| Compound | Space group | Case | Functional | Remark | Result | experiment |
|---|---|---|---|---|---|---|
| CaGa2H2 | #164 | - | DFT (r2SCAN) | - | enthalpy of formation -0.44 eV per atom | - |
| BaPbTiSnO6 | Ama2 | - | LAK | doubtful: it includes the strain energy of another functional's geometry | energy relative to the Imm2 ordering 1.318 meV per atom | - |
| zinc-blende GaSb | - | - | PET-OMat-S (machine-learned potential) | - | volume 30.0 Å^3/atom | - |
| CrVCN | #123 | with the lattice vectors of CrTiCN | DFT (PBEsol) | - | density of states within about 0.2 eV of the Fermi energy 0.887 states/eV per atom; mean carrier speed at the Fermi energy 2.830 10⁵ m/s; electron spin polarization in an energy window around E_F 24.21 %; highest spin magnetic moment among all atomic sites 1.298 μB | - |
| MoNiP2 | #164 | biaxially strained by +1.6% in the (0001) plane | DFT (r2SCAN) | - | density of states within about 0.2 eV of the Fermi energy 0.266 states/eV per atom | - |
| RbIn3Se2 | P6/mmm | - | DFT (PBEsol) | - | lowest optical-branch frequency at the BZ center (negative for an imaginary mode) -49.28 cm^-1 | - |
| BaSrHf2O6 | Imm2 | - | DFT (PBEsol) | - | volume 13.9 Å^3/atom | - |
| SrTiO3 | #194 | biaxially strained by +1.2% in the (0001) plane | DFT (PBE) | - | theoretical band-gap energy 1.75 eV | unstrained SrTiO3 (cubic perovskite): band gap 3.25 eV (indirect) |
| PtNiAl3 | #156 | - | revPBE | - | density of states within about 0.2 eV of the Fermi energy 0.213 states/eV per atom | - |
| Pt5Ni3Ge2Si6 | Pm | - | PET-OMat-S (machine-learned potential) | - | bulk modulus B_0 159 GPa | - |
| RbNiSbO4 | R-3 | - | PBE+U | - | net spin moment 0.00 μB/atom | - |
| beta-Si3N4 | - | initialized in the P63 phase | DFT (PBEsol) | - | elastic modulus C33 533.7 GPa; elastic modulus C44 96.89 GPa; ΔE relative to P63/m -0.02 meV per atom | C33 600 GPa (β, whiskers), C44 108 GPa (β, single crystal) |
| cubic NaTaO3 | Pm-3m | - | HSE06@PBE | - | theoretical minimum vertical band gap 4.897 eV | NaTaO3 (orthorhombic perovskite, Pnma): band gap 4.0 eV |
| CdTe | P63/mmc | - | DFT (PBE) | - | density 6.834 g/cc; avg. NN distance r_NN 3.078 angstrom; a-axis lattice constant 4.339 angstrom; unit-cell edge length c 7.155 angstrom; average nearest-neighbor distance at the 8-coordinate Cd site 3.203 angstrom | CdTe (zincblende, F-43m): density 5.87 g/cm³ |
| CdHgAsI | P3m1 | - | PBE+D3(BJ) | - | volume 34.0 Å^3/atom | - |
| CoNiSi2 | Pmn21 | +1% biaxial strain in the (100) plane | DFT (PBE) | - | a-axis lattice constant 3.104 angstrom; b lattice parameter 5.274 angstrom; unit-cell edge length c 5.859 angstrom; density 6.017 g/cc; avg. NN distance r_NN 2.284 angstrom; smallest first-neighbour distance of cobalt 2.298 angstrom | - |
| KTiAsCl2 | #187 | - | LDA (VWN) | doubtful: the gap is so narrow that the bands may be crossed or inverted | theoretical band-gap energy 0.04 eV | - |
| Ag2Li3F5 | I4/mmm | at 3 GPa | DFT (PBEsol) | - | a-axis lattice constant 2.895 angstrom; unit-cell edge length c 23.80 angstrom; density 5.518 g/cc; avg. NN distance r_NN 2.018 angstrom; smallest first-neighbour distance of silver 2.320 angstrom; longest center-to-vertex distance in the Ag coordination polyhedron 2.320 angstrom | - |
| Sr2HfSnO6 | #127 | - | SevenNet-l3i5+D3(BJ) (machine-learned potential) | - | highest Gamma-point phonon wavenumber of the calculated cell 806.0 cm^-1; energy relative to the I4/m ordering 4.813 meV per atom | - |
| antiferroelectric PbZrO3 | - | - | DFT-LDA | - | theoretical minimum vertical band gap 2.679 eV | - |
| LaAlSi | I41md | - | PET-OMat-S (machine-learned potential) | - | enthalpy of formation -0.67 eV per atom | - |
| InBr | #63 | +2% strain applied along the [100] axis | r2SCAN+rVV10 | - | theoretical band-gap energy 0.92 eV | unstrained InBr (Cmcm): band gap 2.13 eV (single crystal, 2 K, wavelength-modulated absorption) |
| La2TaSbO8 | #8 | biaxially strained by -1% in the (010) plane | HSE06+D3(BJ) | doubtful: it includes the strain energy of another functional's geometry | energy relative to the unstrained structure -0.602 meV per atom | - |
| Cr2HF | #115 | at 3 GPa | DFT (PBE) | not the ground state | volume 9.7 Å^3/atom | - |